Simulation summary

formula & symmetry & case & observed & method & remark & result \\
\hline
cubic tungsten trioxide & - & +1% equibiaxial strain in (001) & - & DFT-PBE & - & energy difference ΔE with respect to the unstrained lattice 4.874 meV atom⁻¹; mean in-plane stress σ$_∥$ (positive = tensile) 6.159 GPa \\
Mg$_5$S$_2$Se$_2$Te & I$\bar{4}$m2 & - & - & PET-OMAD-S+D3(BJ) (machine-learned potential) & - & Voigt–Reuss–Hill shear modulus 13.04 GPa; E$_{VRH}$ 35.99 GPa; second-order elastic constant C$_{11}$ 74.00 GPa; second-order elastic constant C$_{12}$ 35.44 GPa; second-order elastic constant C$_{13}$ 45.76 GPa; second-order elastic constant C$_{33}$ 52.92 GPa \\
fluorite-type SiO2 & Fm-3m & - & SiO2 (α-quartz, P3121): band gap 8.9 eV & HSE06@PBE & - & computed VBM–CBM gap 3.3 eV \\
Sr2GaTaO6 & P4/mbm & - & - & RPBE & doubtful: it includes the strain energy of another functional's geometry & configurational energy (I4/m ordering taken as zero) 27.64 meV atom⁻¹ \\
TiN (titanium nitride) & Fm$\bar{3}$m & same cell size and shape as ZrN & unstrained TiN (cubic, Fm-3m): shear modulus 192 GPa, Young's modulus 370 GPa & optB88-vdW & - & electronic density of states near the Fermi level (within about 0.2 eV) 0.628 states/eV per atom; average Fermi velocity 5.110 10⁵ m/s; Voigt–Reuss–Hill shear modulus 81.43 GPa; E$_{VRH}$ 184.0 GPa; second-order elastic constant C$_{11}$ 141.0 GPa; second-order elastic constant C$_{12}$ 53.83 GPa \\
Sc2O3 & R-3c & -1% uniaxial strain along [1-100] & unstrained Sc2O3 (Ia-3): volume 11.89 Å³/atom (296 K, diffraction) & rev-vdW-DF2 & - & atomic volume 12 A^3/atom \\
polar orthorhombic zirconia & - & uniaxial strain ε = +1.5% along [001] & ZrO2 (Pca21): a = 5.26, b = 5.068, c = 5.077 Å (diffraction, on the paper's own axes); unstrained ZrO2 (α, monoclinic, P21/c): density 5.68 g/cm³ (293 K) & DFT-PBE & - & cell parameter a 5.311 Å; b 5.077 Å; cell parameter along the c axis 5.205 Å; mass per unit volume 5.831 g cm⁻³; average nearest-neighbor distance ⟨d$_{NN}$⟩ 2.077 Å; shortest Zr–X distance (X in the first shell) 2.044 Å \\
GaHgSeTe & P$\bar{6}$m2 & - & - & DFT (LDA) & doubtful: it includes the strain energy of another functional's geometry & formation energy per atom -0.1 eV/atom \\
CO$_8$Si$_3$ & C2 & +1.5% equibiaxial strain in (001) & - & GW (G₀W₀@PBE) & - & computed VBM–CBM gap 8.8 eV \\
GeSnSTe & P4/mmm & - & - & SCAN & doubtful: it includes the strain energy of another functional's geometry & formation energy per atom -0.1 eV/atom \\
BaO$_2$Sn & P4mm & - & - & rev-vdW-DF2 & - & average electron effective mass 0.42 m_e \\
Mn2AlB2 MAB phase & Cmmm & - & volume 9.35 Å³/atom (diffraction) & DFT-PBEsol & - & atomic volume 9 A^3/atom \\
CaLi$_4$N$_2$ & I4$_1$/amd & - & - & PBE+D3(BJ) & - & average electron effective mass 0.31 m_e \\
Fe3MnPt3Ni & P2/m & - & - & MACE-MPA-0 (machine-learned potential) & - & atomic volume 14 A^3/atom \\
As$_4$IKO$_6$ & P6/mmm & +1.5% equibiaxial strain in (0001) & - & SCAN & - & average electron effective mass 0.36 m_e \\
AsGa$_2$P & P$\bar{4}$m2 & under +2.25% shear between [110] and [001] & unstrained GaP0.5As0.5 (alloy, F-43m): band gap 2.05 eV & PBE0@PBE & - & computed VBM–CBM gap 2.2 eV \\
MnO$_2$ (manganese dioxide) & P4$_2$nm & ε$_{biax}$ = +2% in the (001) plane, all other strains zero & - & DFT-PBE & - & net magnetization 0.0 μ_B/atom \\
NaLaTi$_2$O$_6$ (sodium lanthanum titanate) & Fm$\bar{3}$m & - & - & DFT-PBEsol & - & formation energy per atom -3.1 eV/atom \\
Hf$_2$O$_8$TiZr & Amm2 & - & - & mBJ & doubtful & m$_h$* (harmonic average over directions) 1.911 m_e \\
Ba$_3$O$_9$TaTi$_2$ & P4/mmm & -2% equibiaxial strain in (001) & - & MACE-MPA-0 (machine-learned potential) & - & atomic volume 13 A^3/atom \\
VGeSi & F222 & +2.4% biaxial strain in the (010) plane & - & DFT-PBE & - & distance from Ge to its farthest first-shell neighbor 2.777 Å; ε$_{zz}$ (z normal to the (010) plane) -1.427 % \\
Heusler AgAuZn$_2$ & - & - & - & PET-MAD-S 1.6 (machine-learned potential) & - & formation energy per atom -0.2 eV/atom \\
BiSb (bismuth antimonide) & Fm$\bar{3}$m & - & - & PET-OMAD-S (machine-learned potential) & - & B$_0$ 49 GPa \\
1T'-molybdenum ditelluride & - & +3% equibiaxial strain in (001) & unstrained MoTe2 (P63/mmc): volume 24.96 Å³/atom (diffraction) & PBE+D3(BJ) & - & atomic volume 25 A^3/atom \\
TaAgAl2 & I4/mmm & - & - & PET-OMat-S (machine-learned potential) & - & second-order elastic constant C$_{44}$ 34.94 GPa; Hill-averaged Poisson ratio 0.339; longitudinal sound speed in the polycrystalline material 4.619 km s⁻¹; isotropic aggregate V$_S$ 2.281 km s⁻¹; Debye temperature derived from elastic moduli 297.6 K \\
AgMo$_3$ & P4/mmm & - & - & PET-MAD-S 1.6 (machine-learned potential) & doubtful: it relaxed to a cell whose proportions differ from the given one's by over 8% & wavenumber of the lowest-lying optical phonon at the Brillouin zone centre (negative if imaginary) 128.3 cm^-1 \\
MoReS2Te2 & Imm2 & +3% biaxial strain in the (001) plane & - & DFT-PBE & - & atomic volume 23 A^3/atom \\
Mg$_5$O$_6$Zn & Cmmm & at 5 gigapascals & - & DFT-PBEsol & - & wavenumber of the lowest-lying optical phonon at the Brillouin zone centre (negative if imaginary) 176.0 cm^-1; relative permittivity ε$_r$ (electronic contribution, averaged over directions) 3.456; mean long-wavelength refractive index 1.859 \\
S$_5$SeSn$_3$ & P3m1 & -2.25% equibiaxial strain in (0001) & - & PBE+D3(BJ) & - & ε$_{zz}$ (z normal to the (0001) plane) 1.936 % \\
VSnS4 & - & sheet, -2% uniaxial strain in its plane, at right angles to a shortest lattice vector & - & DFT-PBEsol & - & cell parameter a 3.420 Å; b 6.097 Å; average nearest-neighbor distance ⟨d$_{NN}$⟩ 2.391 Å; distance between the outermost atomic planes 2.894 Å; shortest S–X distance (X in the first shell) 2.345 Å; distance from S to its farthest first-shell neighbor 2.555 Å \\
hcp copper & - & -1.6% equibiaxial strain in (0001) & unstrained Cu (Fm-3m): volume 11.81 Å³/atom (diffraction) & DFT-PBE & - & atomic volume 12 A^3/atom \\
S$_2$Se$_3$TeZn$_6$ & C2 & - & - & PET-OMAD-S (machine-learned potential) & - & atomic volume 22 A^3/atom \\